First-principles data

compound	space group	system	functional	remark	result	lab value
gold copper vanadium selenide (AuCu2VSe4)	P-42m	-	PET-MAD-S 1.6 (machine-learned potential)	without LO-TO splitting	highest optical phonon frequency at Γ 319 cm^-1	-
Gd2AsN	P4/mmm	-	HSE06	-	magnetization M 3.50 μ_B/atom	-
Re-Co-Ni-Sn compound Re4CoNiSn6	Immm	-	optPBE-vdW	doubtful: the cell and its end members may not have kept one structure	Re2CoSn3–Re2NiSn3 mixing energy (Cmmm endmembers as reference) -6.849 meV/atom	-
indium aluminum selenide (InAl2Se3)	C2/m	-	DD-r²SCANH	-	calculated smallest direct gap 2.728 eV	-
Ca2Mg2Au4AlGa	C222	(010)-plane biaxial strain: -4.5%, cell clamped out of plane	PBEsol	without LO-TO splitting	highest optical phonon frequency at Γ 377 cm^-1	-
NbMoSi2	Imm2	-	PET-OMat-S (machine-learned potential)	-	formation energy from the elements -0.25 eV/atom	-
rutile germanium dioxide	-	+3.6% [001]/[100] shear strain	r2SCAN	-	static k value 13.0	unstrained GeO2 (P42/mnm): static permittivity 14.5 (single crystal, in the basal plane, infrared reflectance)
Ni-Sn compound NiSn2	Pnnm	-	r2SCAN	without LO-TO splitting	highest optical phonon frequency at Γ 237 cm^-1	-
barium indium oxide (Ba3In2O6)	I4/mmm	-	PET-MAD-S 1.6 (machine-learned potential)	without LO-TO splitting	highest optical phonon frequency at Γ 583 cm^-1	-
Ti4Cr4C3N	I4mm	-	vdW-DF-cx	-	DOS within ~0.4 eV of E_F 0.412 states/eV per atom	-
lutetium niobium sulfide (LuNbS4)	I4_1/a	-	PBEsol	-	maximum phonon frequency at Γ (simulation cell) 410.9 cm^-1	-
Ru-Al-In compound Ru4Al7In5	Cm	-	PBEsol+DMFT	-	max. long-lived d moment (PM state) 0.039 μB; maximum equal-time d-shell moment 1.391 μB; quasiparticle mass enhancement factor m*/m_b 1.062	-
lead cadmium tin sulfide (PbCdSnS3)	P3m1	+1.5% equibiaxial strain in (0001)	HSE06	-	cell volume per atom 24.1 Å3/atom	-
Zr-Zn compound Zr2Zn	C2/m	at the lattice parameters of Zr2Au	r2SCAN	-	⟨d_NN⟩ 2.921 Å; mean distance d_avg of the 12 nearest atoms from the Zn site 3.080 Å	-
cesium peroxide	Cmce	uniaxially strained by +1.5% along [010]	r2SCAN	-	minimum optical phonon frequency ω_min at the Γ point (imaginary modes negative) 35.30 cm^-1; average high-frequency dielectric constant 3.020; mean long-wavelength refractive index 1.738	-
Ta4GeSi7	P4mm	-	MACE-MPA-0 (machine-learned potential)	-	stiffness matrix element C44 127.3 GPa; ν (Hill average) 0.235; polycrystalline longitudinal elastic wave velocity v_l 5.916 km/s; shear sound speed (polycrystalline) 3.481 km/s; Debye temperature Θ_D from the average sound velocity 467.9 K	-
calcium antimonide (Ca2Sb)	P4/nmm	-	PBEsol	doubtful	intrinsic resistivity at 300 K 151.1 micro-ohm cm	-
Co-Au compound CoAu	P4/nmm	-	EAM (force field)	-	minimum optical phonon frequency ω_min at the Γ point (imaginary modes negative) 72.41 cm^-1	-
methane	I-43m	1 GPa	vdW-DF-C09	-	cell volume per atom 7.4 Å3/atom	-
ZnAlAsSe	R3m	-	r2SCAN	-	electron effective mass 0.14 m_e	-
calcium tin selenide (Ca2SnSe3)	P-3m1	-	optB88-vdW	-	minimum optical phonon frequency ω_min at the Γ point (imaginary modes negative) 61.47 cm^-1	-
Sr-Ca-Ag-Zn compound Sr5CaAg4Zn2	C2/m	-	HSE12	-	DOS within ~0.4 eV of E_F 0.659 states/eV per atom; Ca3Ag2Zn–Sr3Ag2Zn mixing energy (Cmmm endmembers as reference) 7.669 meV/atom	-
NbVCl6	I4/mmm	-	r2SCAN	not the ground state	maximum phonon frequency at Γ (simulation cell) 364.2 cm^-1; largest local spin magnetic moment μ_spin 2.431 μB	-
RhPt2Zn	Cmmm	-1.5% biaxial strain in the (001) plane	HSE06	-	minimum optical phonon frequency ω_min at the Γ point (imaginary modes negative) 77.18 cm^-1	-